DFT results

Calculations on tetragonal Cs2Na2OI2 (space group I4/mmm) with r²SCAN yield an enthalpy of formation of -1.52 eV/atom.

With PET-OMat-S (machine-learned potential), we obtain for cubic AgInC4N4 (space group P-43m) a softest optical mode frequency at q = 0 (negative if unstable) of 44.40 1/cm.

Calculations on HfRh2Ga (space group I4/mmm) with GGA-PBEsol yield a K0 of 209 GPa.

Calculations on monoclinic NbIn (space group P2_1/m) with DFT-LDA yield a density of states within about 0.2 eV of the Fermi energy of 0.449 states/eV per atom and a Fermi-surface average of vF of 3.746 10⁵ m/s.

With PET-MAD-S 1.6 (machine-learned potential), we obtain for triclinic Ta5NbAs2P4 (space group P1) a transverse wave speed cT in a polycrystalline solid of 3.080 km/s and a Debye characteristic temperature from elastic data of 401.6 K.

With optPBE-vdW, we obtain for Y3ZnAl2 (space group P4/mmm) a V/N of 23.4 Å³ per atom.

Calculations on rhombohedral AgInTe2 (space group R3m) with GGA-PBEsol yield an elastic constant C13 of 28.00 GPa, an elastic constant C33 of 63.04 GPa, an elastic constant C44 of 9.77 GPa, a Poisson's ratio (Hill) of 0.386, a longitudinal sound speed in the polycrystalline material of 3.080 km/s and a transverse wave speed cT in a polycrystalline solid of 1.329 km/s. Measurements on AgInTe2 (I-42d) find a transverse speed of sound of 1.504 km/s (polycrystal, 295 K, ultrasonic pulse-echo). Measurements on AgInTe2 (diamond-like, I-42d) find a longitudinal speed of sound of 3.159 km/s (ceramic, ultrasonic resonance interference).

With HSE, we obtain for orthorhombic Cu2GeS3 (space group Imm2) (uniaxial strain ε = -2.25% along [010]) a V/N of 18.5 Å³ per atom.

Calculations on tetragonal Ti3Pt4 (space group I4/mmm) (uniaxial strain ε = -0.8% along [100]) with MEAM (force field) yield a V/N of 15.8 Å³ per atom.

With GGA-PBEsol, we obtain for CaYSb (space group P4/nmm) (on the lattice of CaScSb) (remark: doubtful) an ωp ∥ c of 1.638 eV and a ρλ along the c-axis of 38.84 10⁻¹⁶ Ω m².

Calculations on tetragonal LiMg2GaS4 (space group I-42m) with r2SCAN+D4 yield a static relative permittivity of 6.7.

With r²SCAN, we obtain for tetragonal CaIrSn (space group P4/nmm) a softest optical mode frequency at q = 0 (negative if unstable) of 87.17 1/cm.